Calculated properties

Ba2Zn2AsSbF2 in P4mm (-0.5% uniaxial strain parallel to [100]) was studied in HSE06, where its V/N equals 23.0 Å³ per atom.
Within BEEF-vdW, CoFCl in P2_1/m is found to have a V/N of 18.4 Å³ per atom.
In experiments on BaAgP (P63/mmc), the volume is 25.76 Å³/atom (diffraction). Within PET-OMat-S (machine-learned potential), barium silver phosphide (BaAgP) in I4_1md is found to have a V/N of 26.6 Å³ per atom.
Pb5SSe3Te in I4mm (-0.75% uniaxial strain parallel to [001]) was studied in WC, where its V/N equals 29.4 Å³ per atom.
Within HSE12s+SOC, W3S8O in Cmmm is found to have a V/N of 25.8 Å³ per atom.
As measured, HgTe (F-43m) has a volume of 33.50 Å³/atom (diffraction). Within Stillinger-Weber (force field), mercuric telluride (HgTe) in P4_2/mnm is found to have a V/N of 36.3 Å³ per atom.
Within PET-OMat-S (machine-learned potential), Sc2CoIn in P4/mmm (-1% biaxial strain in the (100) plane) is found to have a V/N of 18.7 Å³ per atom.
CdZnSeTe in P3m1 ((0001)-plane biaxial strain: -3%) was studied in B3LYP, where its V/N equals 29.2 Å³ per atom.
Within HSE12s, PdNi2AgSn2 intermetallic in Cmmm is found to have a V/N of 17.8 Å³ per atom.
Experimentally, unstrained PtSn2 (Fm-3m) has a volume of 22.25 Å³/atom (diffraction). fluorite-type PtSn2 ((111)-plane biaxial strain: +1%) was studied in PBEsol, where its V/N equals 22.6 Å³ per atom.
InAlGa2AsSb3 in Pm was studied in LDA, where its V/N equals 27.9 Å³ per atom.
As measured, RhNiAs (P4/nmm) has a volume of 12.93 Å³/atom (diffraction). Within r2SCAN, RhNiAs in F-43m is found to have a V/N of 14.4 Å³ per atom.
Within r2SCAN+rVV10, AlBN2 in Cm (+1.5% biaxial strain in the (001) plane) is found to have a V/N of 9.2 Å³ per atom.
Within HSE06, In2Au4PBi in I4/mmm (remark: doubtful: it relaxed to a cell whose proportions differ from the given one's by over 8%) is found to have a V/N of 22.2 Å³ per atom.
Within MACE-MPA-0 (machine-learned potential), MgZn3S2Se2 in R3m (-1% uniaxial strain along [0001]) is found to have a V/N of 22.7 Å³ per atom.
Within r2SCAN, CsKLuInCl6 in R3 is found to have a V/N of 33.4 Å³ per atom.